1. Na-Cd compound NaCd in Fd-3m, #227, (111) surface plane: DFT-r2SCAN γ_surf 0.34 J/m^2
2. K2MgTe2 in Ibam, (010) surface: r2SCAN+rVV10 ionization potential (IP) 4.24 eV
3. indium tantalum selenide InTaSe2 in P-6m2, #187: r2SCAN+rVV10 (remark: with most of the surface rearranged) elongation of the equilibrium crystal shape 1, flatness of the equilibrium crystal shape 1.91, surface energy weighted by Wulff facet area fractions 0.61 J/m^2, formation energy E_f of 5 nm NPs -0.623 eV per atom
4. lithium indium sulfide LiIn5S8 in F-43m, #216: DFT-HSE06 calculated direct band gap 1.72 eV, calculated band gap including spin-orbit coupling 1.67 eV
5. pyrochlore Lu2Ru2O7, neutral O monovacancy: r2SCAN+U ΔM_tot per vacancy 0.00 μ_B
6. yttrium rhodium germanide YRhGe in Pnma, #62: DFT-r2SCAN net magnetization 0.00 μB per atom
7. thiospinel CuTi2S4: r2SCAN+rVV10 ΔHf -1.38 eV per atom
8. ordered AgGaTe1.5S0.5 in C2, #5, neutral Te monovacancy: r2SCAN+rVV10 ΔM_tot per vacancy 0.00 μ_B
9. zinc titanium oxide Zn2Ti3O8 in P63mc, #186, Co in an interstitial position: r2SCAN, against HSE06's band edges donor ionization energy 0.60 eV, acceptor CTL w.r.t. VBM 3.97 eV, deepest defect transition level, from the nearer of the VBM and CBM 2.00 eV
10. strontium iridium tantalum oxide Sr2IrTaO6 in C2/m, #12, (111) surface plane: DFT-r2SCAN γ_surf 1.69 J/m^2
11. (11-21)-oriented C40 NbSi2 surface: RPBE RPBE molecular adsorption energy of NH3 -0.98 eV
12. ordered CdSn0.5Si0.5As2 in I-4, #82: r2SCAN+rVV10, Reuss's bound at 300 K r2SCAN Reuss-averaged bulk modulus at 300 K 62.1 GPa
13. strontium aluminum oxide Sr12Al14O33 in I-4, #82, N at the O position: the study of a defect (r2SCAN, against HSE06's band edges) energy of formation of the defect with the Fermi energy at the gap centre, in the growth limit that favours it 0.98 eV
14. strontium indium oxide Sr7In3O2 in I4/mmm, #139: DFT-r2SCAN max. atomic moment 0.44 μ_B, magnetic polarization J 0.00 T, magnitude of the spin polarisation P at the Fermi energy 0.00 %, magnetic energy difference ΔE = E_other − EFM (lowest-energy other order) -30 meV per magnetic atom
15. ordered Hf0.5Zr0.5CuGa in Pmc21, #26: DFT-r2SCAN surface energy weighted by Wulff facet area fractions 1.81 J/m^2, surface area fraction of the dominant form on the equilibrium crystal shape 38 %, flatness of the equilibrium crystal shape 1.13, elongation of the equilibrium crystal shape 1.04, Wulff crystal sphericity 0.95, formation energy E_f of 5 nm NPs -0.243 eV per atom
16. scandium vanadium oxide ScV3O9 in P21/m, #11: DFT-HSE06 ΔHf -2.59 eV per atom
17. yttrium gallium selenide YGa7Se20 in Cm, #8, (10-1) surface plane: r2SCAN+rVV10 γ_surf 0.14 J/m^2
18. rubidium titanium oxide Rb2Ti2O5 in C2/m, #12, (001) surface plane: DFT-r2SCAN ionization potential (IP) 4.97 eV
19. chromium tin oxide CrSn7O16 in Immm, #71: r2SCANh calculated electronic band gap 1.94 eV
20. scandium tungsten silicide ScWSi in Pnma, #62: DFT-r2SCAN volumetric mass density 8.44 g/cm3, energy above the convex hull of competing phases 4 meV per atom, energy of cohesion 6.13 eV per atom, DOS(EF) 0.41 per eV per atom
21. BeSiAsP in Cc, #9: r2SCANh net magnetization 0.00 μB per atom
22. Hf-Ti compound HfTi2 in P6/mmm, #191, (11-20) surface plane: DFT-r2SCAN workfunction 4.21 eV
23. GeO in P212121, #19: DFT-HSE06 calculated electronic band gap 1.64 eV
24. columbite MgNb2O6: HSEsol calculated electronic band gap 5.30 eV [measured: optical gap 4.2 eV (single crystal, 15 K, optical absorption edge)]
25. CdZn2Te2Se in Cmc21, #36: r2SCAN+rVV10 volume per atom 28.1 A^3/atom
26. Y3Sn6N11 in P4bm, atoms: as cut: G₀W₀@r2SCAN bandgap calculated with G0W0 2.07 eV
27. Sc3SbSe2 in C2/c, #15: RPBE Ead of N using RPBE 0.36 eV
28. InCrO3 in Pnma: DFT-HSE06 calculated electronic band gap 3.09 eV
29. Co-Ni compound Co4Ni in I4/m, #87: DFT-r2SCAN max. atomic moment 1.97 μ_B, magnetic polarization J 1.76 T, magnitude of the spin polarisation P at the Fermi energy 71 %, magnetic energy difference ΔE = E_other − EFM (lowest-energy other order) 137 meV per magnetic atom [measured: Ni0.2Co0.8 (alloy, hcp, P63/mmc): saturation magnetisation 1.635 T]
30. Pb7ZnGa16Te16Se16 in P1, #1: DFT-PBEsol calculated electronic band gap 0.99 eV
31. (01-1)-oriented ordered Ba2SiTe2.5Se1.5 surface in P1, #1: r2SCAN+rVV10 γ_surf 0.32 J/m^2
32. barium tantalum oxide Ba2Ta15O32 in R-3, #148, (0001) surface plane: DFT-r2SCAN DFT-r2SCAN adsorption energy of atomic hydrogen -1.78 eV